At the DFT-PBEsol level, a (010)-oriented surface of orthorhombic FeNiB2 in Pmn21 (15.3 Å film) shows an electron work function of 4.56 eV.

According to revPBE, a (10-10)-cut slab of TiReSi (about 8 Å thick (on the ordered crystal's own axes)) has an electron work function of 4.41 eV.

At the DFT (LDA) level, a (001)-oriented surface of orthorhombic MgCuAl2 in Cmcm (14.1 Å film) shows an electron work function of 4.43 eV.

At the PBE+rVV10L level, a two-dimensional structure of monoclinic W2Mo2STe7 in Pm (2 layers) (remark: doubtful) shows an electron work function of 4.46 eV.

According to DFT-PBEsol, a (11-20)-cut slab of CaAlSi (about 10 Å thick (on the ordered crystal's own axes), with Ba for the outermost Ca) has an electron work function of 3.12 eV.

According to DFT-PBEsol, a (10-10)-oriented surface of trigonal ZrTa2C3 in P-3m1 (8.3 Å film) has an electron work function of 4.51 eV.

According to DFT (LDA), the (110) surface of NiSiAs in F-43m (7.9 Å film) has an electron work function of 4.91 eV.

At the DFT-PBE level, a (110)-oriented surface of modified-fluorite RuO2 (5.1 Å film) shows an electron work function of 4.78 eV. As measured, RuO2 (P42/mnm) has a work function of 5.1 eV.

According to DFT (r2SCAN), a (110)-cut slab of Li (about 10 Å thick, with Na for the outermost Li) has an electron work function of 3.22 eV.

According to DFT-PBE, a (11-20)-oriented surface of delta-WN in P-6m2 (7.2 Å film) has an electron work function of 4.49 eV. In the lab, WN (phase not stated) shows a work function of 5 eV (capacitor top electrode material).

According to DFT-PBE, a (001)-oriented surface of fcc Mg (20.3 Å film) has an electron work function of 3.65 eV. In experiments on Mg (P63/mmc), the work function is 3.66 eV.

At the PBE+D3(BJ) level, the (100) surface of AgCuIn4 in I422 (6.9 Å film) shows an electron work function of 3.97 eV.

At the WC level, a (110)-oriented surface of cubic BaCa in Pm-3m (9.8 Å film) shows an electron work function of 1.14 eV.

According to r2SCAN+D3(BJ)-ATM, a (001)-oriented surface of MnP-type PdGe (12.4 Å film) has an electron work function of 4.57 eV.

At the DFT (LDA) level, a neutral vacant tin site (Va_{Sn}) in a sheet of SnBiSbS4 (28-atom cell) (remark: doubtful) shows an electron work function of 5.91 eV.

According to DFT (r2SCAN), a (010)-oriented surface of orthorhombic Hf3Zr2N5 in Immm (6.8 Å film) has an electron work function of 2.07 eV.

At the r2SCAN+rVV10 level, the (010) surface of TiNbSi4 in P21/m (5.4 Å film) shows an electron work function of 4.63 eV.

At the DFT-PBE level, the (001) surface of Ta2NbC3 in I4/mmm (13.5 Å film) shows an electron work function of 3.70 eV.

According to DFT-PBEsol, arsenic at the selenium position (As_{Se}) in a sheet of FeSe (12.5% As) (remark: doubtful) has an electron work function of 4.48 eV.

At the DFT-PBE level, a (110)-oriented surface of tetragonal RuNiAl2 in P4/mmm (4.2 Å film) shows an electron work function of 4.75 eV.

At the vdW-DF-cx level, a (100)-oriented surface of tetragonal LaIr2Si2 in I4/mmm (8.3 Å film) shows an electron work function of 3.91 eV.

At the DFT (r2SCAN) level, the (0001) surface of D019 WCo3 in P63/mmc (8.2 Å film) (remark: doubtful) shows an electron work function of 4.99 eV.

According to DFT-PBE, neutral antisite bismuth on the selenium sublattice (Bi_{Se}) (3-fold site) in a sheet of AgP2BiSe6 (30-atom cell) (remark: doubtful) has an electron work function of 5.13 eV.

At the DFT-PBEsol level, a (11-20)-oriented surface of hexagonal AuCuSn2 in P-6m2 (6.3 Å film) shows an electron work function of 4.34 eV.